SevenNet-l3i5 (machine-learned potential) run on Mo2WAl3O12 (C2/m) finished: volume = 10 Å³/atom
rVV10 run on C9H5N (P-1), at 1.5 GPa (remark: without LO-TO splitting) finished: highest zone-center phonon = 3142 cm-1
rev-vdW-DF2 run on Al6Te7Se (Pm) finished: volume = 27 Å³/atom
HSE06+D3(BJ) run on C7H9N (Fdd2) (remark: doubtful: it includes the strain energy of another functional's geometry) finished: formation energy = -0.1 eV/atom
SevenNet-0 (machine-learned potential) run on InNi5 (P-62m) (remark: without LO-TO splitting) finished: highest zone-center phonon = 275 cm-1
evGW@r²SCAN run on α-BaCu2Se2, biaxial ε∥ = -1.5%, (001) plane finished: onset of strong absorption (10 per μm) = 2.274 eV, reflectance at 589 nm = 29.80 %, refractive index at 589 nm = 3.358, extinction coefficient at 589 nm = 0.378, refractive index at 193 nm = 2.366, extinction coefficient at 193 nm = 1.598
r2SCAN run on Sc4SnTe3 (Pm-3m) finished: Poisson's ratio (Hill average) = 0.259, longitudinal speed of sound in a polycrystal = 4.650 km/s, transverse speed of sound in a polycrystal = 2.654 km/s, elastic Debye temperature = 298.1 K
PET-MAD-S 1.6 (machine-learned potential) run on Ge4SeTe3 (Cm), strained +5.4% in shear between [010] and [001] finished: energy relative to the unstrained cell = 11.54 meV/atom, shear stress = 2.504 GPa
MACE-MPA-0 (machine-learned potential) run on Ti10Mn8FeMo (I4/mmm) finished: shear modulus (Hill average) = 64.51 GPa, Young's modulus (Hill average) = 171.2 GPa, elastic constant C11 = 247.6 GPa, elastic constant C12 = 150.3 GPa, elastic constant C13 = 98.28 GPa, elastic constant C33 = 294.4 GPa
PBEsol run on Be2HgZn2Se5 (R3m), under uniaxial strain of +1.5% in the [11-20] direction finished: hole mass (harmonic mean over directions) = 0.350 m_e, energy relative to the unstrained cell = 1.031 meV/atom, uniaxial stress, positive in tension = 1.065 GPa
r2SCAN run on TaNbInSi (P-3m1) finished: formation energy = 0.0 eV/atom
PET-OMat-S (machine-learned potential) run on Ni3In2Te2 (C2/m) finished: bulk modulus = 74 GPa
HSE06 run on TiNb2Mo4 (R3m) finished: density of states within about 0.2 eV of the Fermi level = 0.867 states/eV per atom
optB88-vdW run on VPt4Se8Te2 (P3m1) finished: magnetic moment = 0.1 μB/atom
r2SCAN run on ReRu3 (P63/mmc) finished: volume = 14 Å³/atom
r2SCAN run on YSc2GaC (P4/mmm) finished: volume = 20 Å³/atom
LDA run on MgHgSi2P4 (I-4) finished: hole mass (harmonic mean over directions) = 0.348 m_e
PBEsol run on V3NbHf2N6 (P3m1) finished: density of states within about 0.4 eV of the Fermi level = 0.628 states/eV per atom
WC run on YAgSe2 (R-3m) (remark: doubtful: it includes the strain energy of another functional's geometry) finished: formation energy = -1.2 eV/atom
SevenNet-0 (machine-learned potential) run on Ba4NiTaO8 (Cmmm) finished: bulk modulus = 73 GPa
PBEsol run on rock-salt YSe (Fm-3m) finished: volume = 23 Å³/atom [lab value: volume 23.19 Å³/atom (diffraction)]
PET-MAD-S 1.6 (machine-learned potential) run on PbAg2SnS4 (Imma) (remark: without LO-TO splitting) finished: highest zone-center phonon = 265 cm-1
LDA run on YbFe2Ge2 (I4/mmm), no spin (remark: doubtful: it includes the strain energy of another functional's geometry) finished: energy relative to the ferromagnetic start = -251.8 meV per Fe atom
HSE06 run on Mn13Fe3 (Amm2), biaxial ε∥ = +2.4%, (100) plane finished: calculated band gap = 0.0 eV
r2SCAN run on LaYIn2O6 (P4/mmm) finished: calculated smallest direct gap = 2.432 eV
HSE06+D3 run on C2H5NO2 (P1), at 4 GPa finished: volume = 7 Å³/atom [lab value: C2H5NO2 (P1) at ambient pressure: volume 7.79 Å³/atom (290 K, diffraction)]
PBEsol run on Na2TaVS4 (P-62m) finished: hole mass (harmonic mean over directions) = 1.060 m_e, energy relative to the P-6m2 order = -2.078 meV/atom
HISS run on Nb3AlN2 (P63/mmc) finished: calculated band gap = 0.0 eV
r2SCAN run on Fe2Co2Al3Si (P4/mmm), under uniaxial strain of -1% in the [001] direction finished: density of states within about 0.2 eV of the Fermi level = 0.605 states/eV per atom, spin polarisation near the Fermi level = -46.73 %, largest spin moment on one atom = 0.488 μB
HSE06 run on Rb2SI4 (I4/mmm), on the lattice of Rb2SBr4 finished: calculated smallest direct gap = 2.400 eV
HSE06 run on MnAl6 (Cmcm), under uniaxial strain of -1.5% in the [001] direction finished: density of states within about 0.4 eV of the Fermi level = 0.216 states/eV per atom, energy relative to the unstrained cell = 1.660 meV/atom, uniaxial stress, positive in tension = -2.504 GPa
vdW-DF-cx run on CaCdCu4O6 (Pmm2), biaxial ε∥ = -0.5%, (001) plane finished: density of states within about 0.4 eV of the Fermi level = 0.289 states/eV per atom